Computed values

In₂AsSb (P4̄m2) / revPBE+D3(BJ) / volume 31.5 Å³/atom
Ga2SeS (P3m1) / LDA / volume 22.1 Å³/atom
Tl₄In₄I₃ClBr₄ (I4mm) / GGA-PBE / volume 35.6 Å³/atom
CdMnTe₂ (P312) / SevenNet-l3i5 (machine-learned potential) (remark: not the ground state) / volume 26.7 Å³/atom
silver (Ag) (Fm3̄m) / LDA / volume 16.1 Å³/atom; vs measured: volume = 17.06 Å³/atom (diffraction)
Rb₂MgZnH₆ (Fm3̄m) / GGA-PBEsol / volume 12.6 Å³/atom
Cd₂Mg₃ZnO₆ (Cm) / MACE-MPA-0 (machine-learned potential) / volume 13.7 Å³/atom
AlB2-type VB2 (P6/mmm) / rev-vdW-DF2 / volume 7.8 Å³/atom; vs measured: volume = 7.93 Å³/atom (295 K, diffraction)
HfTiCl₈ (P1̄) / SevenNet-0+D3(BJ) (machine-learned potential) / volume 25.4 Å³/atom
Pd6TeSe5 (R32) / PET-OMat-S (machine-learned potential) / volume 19.3 Å³/atom
LuNiZnIn (F-43m) / PET-OMat-S (machine-learned potential) / volume 17.6 Å³/atom
rock-salt hafnium nitride (Fm3̄m) / PET-OMAD-S (machine-learned potential) / volume 11.4 Å³/atom; vs measured: volume = 11.53 Å³/atom (diffraction)
Pb₃CdSeTe₃ (Amm2) / PET-OMat-S (machine-learned potential) / volume 34.6 Å³/atom
zirconium germanate (ZrGeO₄) (I4₁/a) / PET-OMAD-S (machine-learned potential) / volume 10.4 Å³/atom; vs measured: volume = 10.41 Å³/atom (diffraction)
NaTaO3 (R3c) / SevenNet-0 (machine-learned potential) / volume 12.2 Å³/atom; vs measured: NaTaO3 (Pnma): volume = 12.54 Å³/atom (diffraction)
zirconium dodecaboride (ZrB₁₂) (Fm3̄m) / GGA-PBEsol / volume 7.7 Å³/atom; vs measured: volume = 7.81 Å³/atom (140 K, diffraction)